crystal  space group  case  experimental value  functional  result
orthorhombic manganese tin sulfide Mn$_2$SnS$_4$  Cmmm, No. 65  -  -  r2SCAN linear response  magnon bandwidth by linear response 29 meV
tetragonal barium gold oxide BaAu$_2$O$_4$  I4$_1$/a, No. 88  -  -  r2SCAN  bulk modulus 104 GPa
orthorhombic BaFe$_2$OS$_2$  Pmmn, No. 59  -  -  r2SCAN  magnetic moment 0.00 μB/atom
rhombohedral radium germanide RaGe$_3$  R-3m, No. 166  -  -  r2SCAN  formation energy -0.30 eV/atom
cubic vanadium ruthenium silicide V$_6$RuSi  Pm-3, No. 200  -  -  r2SCAN  magnetic moment 0.00 μB/atom
triclinic calcium manganese oxide CaMn$_4$O$_8$  P-1, No. 2  transition: Néel  -  r2SCAN+U fit to orders  Curie-Weiss temperature by the fit to orders 16 K
rhombohedral KV(SO$_4$)$_2$  R-3, No. 148  -  -  r2SCAN  largest atomic moment 1.56 μB; magnetisation 0.15 T; lead of parallel spins over the best other order 0.0 meV per magnetic atom
orthorhombic ScTh$_2$PS$_4$  Pbam, No. 55  -  -  r2SCAN  magnetic moment 0.00 μB/atom
orthorhombic thallium lead oxide Tl$_2$PbO$_2$  Pnma, No. 62  -  -  HSE06  theoretical least direct gap 0.86 eV
orthorhombic calcium yttrium zirconium oxide CaY$_2$ZrO$_6$  Ibca, No. 73  -  -  r2SCAN  density 4.69 g/cm³; energy above competing phases 27 meV/atom; cohesive energy 7.01 eV/atom
SrBr2  C2/m  -  -  r2SCAN, harmonic  lowest optical phonon at Γ (negative if imaginary) by r2SCAN 20 cm⁻¹; highest phonon at Γ without the LO shift by r2SCAN 151 cm⁻¹; lowest phonon among the waves that double the cell (negative if imaginary) by r2SCAN 14 cm⁻¹; most imaginary phonon (negative, or 0 if there is none) by r2SCAN 0 cm⁻¹; top of the phonon spectrum by r2SCAN 182 cm⁻¹; mean phonon frequency by r2SCAN 96 cm⁻¹
hexagonal Co-In compound CoIn  P6/mmm, No. 191  -  -  r2SCAN  largest atomic moment 1.72 μB; magnetisation 0.52 T; size of the spin polarisation at Fermi level 54 %; lead of parallel spins over the best other order 8.1 meV per magnetic atom
rhombohedral InSe  -  -  electronic permittivity 7.34 (layered, in the basal plane, reflectivity)  r2SCAN  electronic permittivity by r2SCAN 6.71
rhombohedral Fe(OH)$_3$  R3c, No. 161  -  -  r2SCAN+U+rVV10  volume 7.7 Å³/atom
NbMoO2F4  P-1  -  -  r2SCAN+U  volume 15.8 Å³/atom
ZnFeF4  Cmmm  start: HSE06  -  DFT (HSE06)  band gap of the HSE06 run from which G0W0 starts 2.84 eV
rhombohedral rubidium potassium oxide RbKO  R-3m, No. 166  -  -  r2SCAN+rVV10  exfoliation energy 8.8 meV/Å²
orthorhombic GeO$_2$  Pnma, No. 62  -  GeO2 (rutile, P42/mnm): band gap 4.68 eV  HSE06  theoretical band gap 4.64 eV
orthorhombic Na-Sc-Sn compound NaScSn  Pnma, No. 62  -  -  r2SCAN  volume 27.6 Å³/atom
D019 YMg$_3$  -  -  -  PBE  formation energy -0.09 eV/atom
hexagonal Tb-Ga compound TbGa$_2$  P6/mmm, No. 191  -  formation enthalpy -216.9 kJ/mol (high-temperature direct synthesis calorimetry)  r2SCAN  formation energy -0.79 eV/atom
Na8P2O9  R-3  -  -  a learned potential, on a structure that the potential relaxed and DFT didn't  volume by a learned potential, on a structure that it relaxed and DFT didn't 14.02 Å³ per atom; formation energy by a learned potential, on a structure that it relaxed and DFT didn't -2.213 eV per atom; energy above rivals by a learned potential, on a structure that it relaxed and DFT didn't 98 meV per atom
orthorhombic manganese titanium oxide Mn$_2$TiO$_5$  Cmc2$_1$, No. 36  -  -  r2SCAN+U  largest atomic moment 3.35 μB; magnetisation 1.01 T; lead of parallel spins over the best other order 3 meV per magnetic atom
monoclinic calcium magnesium cobalt oxide CaMgCo$_2$O$_6$  C2/c, No. 15  -  -  r2SCAN  volume 12.0 Å³/atom